Q: What does HSE06 give for Hg₄S₄SrTe in C2?
A: The calculated minimum vertical gap between the valence and conduction bands is 1.42 eV and the calculated band gap in the presence of spin-orbit coupling is 1.35 eV.

Q: What does r2SCAN give for the CW (111) surface in Pm3̄m?
A: The E_surf is 0.60 J m⁻².
In the lab, CW (P-6m2) shows a mean surface energy of 2.8 J/m².

Task: estimate the r2SCAN result for ZrPtGa in P-62m.
Answer: E_form -1.07 eV/atom

Task: estimate the HSE06+D3 result for I₄Sn in Pa3̄.
Answer: magnetization M 0.00 Bohr magnetons per atom

Task: estimate the HSE06+D3 result for Be₂SeTe in R3m.
Answer: calculated minimum vertical gap between the valence and conduction bands 3.41 eV, calculated band gap in the presence of spin-orbit coupling 2.04 eV, mass density 4.96 g/cc and decomposition energy (negative if stable) 48 meV/atom

Task: estimate the r²SCAN+rVV10 result for Pt₈Te₇ in R3m.
Answer: mass density 11.40 g/cc, decomposition energy (negative if stable) 116 meV/atom, E_coh per atom 4.66 eV/atom and total DOS at the Fermi energy 0.50 per eV per atom

Task: estimate the r2SCAN result for CsCl-type CuY.
Answer: E_form -0.22 eV/atom
When it is measured, the formation enthalpy is -39 kJ/mol.

Q: What does the study of doping limits (r²SCAN+rVV10, against HSE06's band edges) give for CuAu-type As₂GaIn?
A: The E_CBM − E_pin for n-type doping is -0.78 eV and the VBM-referenced Fermi energy at the hole-doping limit is -0.67 eV.